Calculated properties

When C6H2B2Cl2O4 (No. 2) is calculated with r2SCAN+D3(BJ), the mean atomic volume is 13 Å³ per atom. When it is measured, the volume is 13.04 Å³/atom (100 K, diffraction).
When C3Ge2Pb5 (No. 156) is calculated with PET-MAD-S 1.6 (machine-learned potential), the lowest ω_opt(Γ) (< 0 if imaginary) is 23.27 cm-1.
We ran HSE06 hybrid DFT on Cs2GeI4 (No. 139) and found that its calculated VBM–CBM gap is 1.2 eV.
We ran GGA-PBEsol on CsDySe2 (No. 166) and found that its mean atomic volume is 31 Å³ per atom.